## CSe2 (Pa-3), at 4 GPa
HSE06 hybrid DFT results
remark: doubtful: it includes the strain energy of another functional's geometry
ΔH relative to P42/mnm: -16.13 meV atom⁻¹

## MoTa$_{2}$S$_{4}$Se$_{2}$ (P$\bar{6}$m2), -1.5% isotropic strain within the (0001) plane
r2SCAN+rVV10 results
theoretical electronic band gap: 0.00 eV

## zincblende mercury telluride, -1% isotropic strain within the (110) plane
B1WC results
remark: doubtful: the k-mesh, or the interpolation on it, may be too coarse
theoretical electronic band gap: 0.34 eV
experimental value: unstrained HgTe (F-43m): band gap 0.0 eV (300 K)

## Zr$_{3}$MgC (Pm$\bar{3}$m)
MS1 results
formation enthalpy: -0.37 eV atom⁻¹

## Zn$_{4}$HgMg$_{3}$S$_{8}$ (P3m1)
r2SCAN meta-GGA results
m$_{h}$* (harmonic average over directions): 0.613 m₀

## GaNaSe$_{2}$ (Ibam), in the unit cell of AgGaSe$_{2}$
r2SCAN+D3(BJ) results
effective mass of electrons: 0.36 m₀

## Sn4S3Te (Cmmm), at 8 GPa
SG4 results
cell volume per atom: 22.5 Å³ per atom

## CrTi$_{2}$ScO$_{6}$ (R3)
HSE06 hybrid DFT results
remark: doubtful: it includes the strain energy of another functional's geometry
formation enthalpy: -3.06 eV atom⁻¹

## GaAl$_{5}$N$_{5}$As (P1), -2.4% isotropic strain within the (001) plane
HSE06 hybrid DFT results
effective mass of electrons: 0.28 m₀

## NiMo$_{2}$W (R$\bar{3}$m)
r2SCAN+rVV10 results
cell volume per atom: 14.6 Å³ per atom

## Ta2Ga2O2BrCl7 (P1)
DFT-LDA results
remark: doubtful: it includes the strain energy of another functional's geometry
formation enthalpy: -1.88 eV atom⁻¹

## ReSrTeO$_{6}$ (P312)
HSE06 hybrid DFT results
formation enthalpy: -1.63 eV atom⁻¹

## Ga$_{2}$Co$_{3}$Ge$_{2}$ (R$\bar{3}$m)
r2SCAN meta-GGA results
theoretical electronic band gap: 0.00 eV

## VRuNiSi3 (Pmm2)
HSE03 results
near-Fermi-level density of states (DOS, window half-width ≈ 0.2 eV): 0.371 states/eV per atom

## Pb$_{2}$ZnCa$_{4}$ (R$\bar{3}$m), in the unit cell of Ca$_{4}$HgPb$_{2}$
GGA-PBEsol results
B$_{0}$: 31 GPa

## GaNiCoTa (F$\bar{4}$3m)
PET-OMat-S (machine-learned potential) results
C11: 199.7 GPa
C12: 200.8 GPa
C44: 71.47 GPa

## Cs5AuO2Se (P4/mmm)
LAK results
reflectance R at λ = 589 nm: 14.40 %
n(589 nm): 2.221
k at 589 nm: 0.054
n(193 nm): 1.437
k at 193 nm: 0.848

## Al$_{3}$Cu$_{3}$Ag (I4mm)
GGA-PBEsol results
near-Fermi-level density of states (DOS, window half-width ≈ 0.2 eV): 0.209 states/eV per atom

## Ba$_{3}$As$_{2}$Sb (P$\bar{6}$2m), -3.6% isotropic strain within the (10$\bar{1}$0) plane
HSE06 hybrid DFT results
theoretical electronic band gap: 0.80 eV

## Hf2VCr2N5 (R3m)
GGA-PBEsol results
remark: doubtful
mass per unit volume: 10.03 g cm⁻³
average nearest-neighbour interatomic distance: 2.103 angstrom
lattice parameter a: 3.102 angstrom
unit-cell parameter c: 34.69 angstrom
mean Hf-site bond distance (CN = 6): 2.184 angstrom

## ZnPb$_{3}$S$_{4}$ (R$\bar{3}$m)
HSE06 hybrid DFT results
theoretical direct band gap: 0.950 eV
m$_{h}$* (harmonic average over directions): 0.201 m₀

## SiGe$_{4}$C$_{3}$ (I$\bar{4}$2m)
HSE06 hybrid DFT results
lattice parameter a: 4.829 angstrom
unit-cell parameter c: 9.579 angstrom
mass per unit volume: 5.273 g cm⁻³
average nearest-neighbour interatomic distance: 2.044 angstrom
shortest Ge–neighbor distance in the first coordination shell: 1.997 angstrom
longest Ge bond length in the first coordination shell: 2.278 angstrom

## NiCo$_{3}$Fe$_{4}$ (Pmmm)
GGA-PBEsol results
magnetic moment per atom: 2.09 μB per atom

## SnFe$_{3}$Ge (R$\bar{3}$m), ferromagnetic alignment
GGA-PBEsol results
cell volume per atom: 14.4 Å³ per atom

## MgCaSrH$_{6}$ (P3m1)
GGA-PBEsol results
remark: doubtful
effective mass of electrons: 0.45 m₀

## VRuPdSi3 (Pmm2)
HSE03 results
near-Fermi-level density of states (DOS, window half-width ≈ 0.2 eV): 0.379 states/eV per atom

## Pd$_{2}$TeSeO$_{6}$ (Cm), -1% uniaxial deformation along [010]
HSE06 hybrid DFT results
theoretical electronic band gap: 2.54 eV

## thallium antimony telluride (R$\bar{3}$m), at 3 GPa
r2SCAN meta-GGA results
relative volume change: -7.375 %

## Ni2Co3Cu3Al2 (Pm)
EAM (force field) results
minimum optical phonon frequency ω$_{min}$ at the Γ point (imaginary modes negative): 62.65 cm⁻¹

## fluorite-type silica
rev-vdW-DF2 results
formation enthalpy: -1.78 eV atom⁻¹
experimental value: SiO2 (P3221): formation enthalpy -910.6 kJ/mol (298.15 K, CODATA key value)

## PdLa (P6$_{3}$/mmc)
DFT-LDA results
theoretical electronic band gap: 0.00 eV

## RuVHf$_{4}$N$_{4}$ (Cm)
r2SCAN meta-GGA results
mean Ru-site bond distance (CN = 3): 2.133 angstrom